Simulation summary

Q: What does r2SCAN meta-GGA give for a Na interstitial in PbZrO3 in Pbam?
A: The partial atomic volume of a single added Na atom is 30.9 Å³ and the Na-induced change in net cell magnetic moment (one atom added) is 0.00 Bohr magnetons.

Task: estimate the r2SCAN meta-GGA result for the (212) surface of Ti12SnSb3 in Pmmm.
Answer: electron work function 3.65 eV

Q: What does r2SCAN meta-GGA give for the GaSiO3 (100) surface in I4_1/a?
A: The surface energy is 0.69 J m⁻².

Task: estimate the r2SCAN+rVV10 result for TaFe2B2 in Cmmm.
Answer: magnetization M 0.00 μB/atom

Task: estimate the r2SCAN+rVV10 result for NiAgSn2 in P-3m1.
Answer: formation energy per atom -0.09 eV per atom

Task: estimate the r2SCAN meta-GGA result for the B2 ScIr (110) surface (remark: on (110), next to Ir and Sc).
Answer: final-state energy for H2O dissociation onto adjacent sites (r2SCAN) -2.94 eV

Task: estimate the HSE06 hybrid DFT result for In36TcTe18Se17 in P3m1.
Answer: calculated band gap 1.03 eV

Q: What does r2SCAN+rVV10 give for In5Te in Cm?
A: The magnetization M is 0.00 μB/atom.

Q: What does r2SCAN meta-GGA give for Zn2AlO2N in Cc?
A: The magnetization M is 0.00 μB/atom.

Q: What does r2SCAN+U give for K6Co2O7 in P2_1/c?
A: The magnetization M is 0.00 μB/atom.

Task: estimate the r2SCAN, against HSE06's band edges result for a native O interstitial in Bi7Ta3O18 in P1.
Answer: acceptor ionisation energy (E_A − E_V) 1.23 eV and trap depth of the deepest defect level, relative to the nearest band edge 1.23 eV

Q: What does r2SCAN meta-GGA give for the (211) surface of AgMg2GaSe4 in I-42m?
A: The surface energy is 0.57 J m⁻².

Task: estimate the r2SCAN meta-GGA result for Zn2Al2S5 in P2_1.
Answer: hydrogenic donor ionization energy E_D 76.6 meV, orbit radius of a donor electron in the hydrogenic model 12.4 angstrom and static relative permittivity ε_r screening a point charge 7.6

Q: What does r2SCAN+rVV10 give for YInTe2 in R3m?
A: The calculated density is 5.66 g/cc, the decomposition energy ΔE_d (compound minus competing phases) is 43 meV/atom and the crystal binding energy relative to isolated atoms is 4.12 eV per atom.

Task: estimate the r2SCAN, quasi-harmonic to first order result for CsCl-type TiRu.
Answer: mean linear thermal expansion coefficient at room temperature from r2SCAN 6.3 ×10⁻⁶ K⁻¹, r²SCAN mean coefficient of linear thermal expansion (CLTE) between 300 and 1000 K 6.8 ×10⁻⁶ K⁻¹, average Grüneisen parameter at room temperature (r2SCAN) 1.64 and r2SCAN thermal pressure coefficient at room temperature 4.30 MPa/K

Task: estimate the HSE06 hybrid DFT result for cuprite (Cu2O).
Answer: bulk modulus calculated with the HSE06 hybrid functional 113 GPa, elastic shear modulus μ at the HSE06 level 11 GPa and Young's modulus calculated with HSE06 33 GPa
Measurements on it find a bulk modulus of 110 GPa (cuprite, 300 K, adiabatic), a shear modulus of 10.35 GPa (cuprite) and a Young's modulus of 30.1 GPa.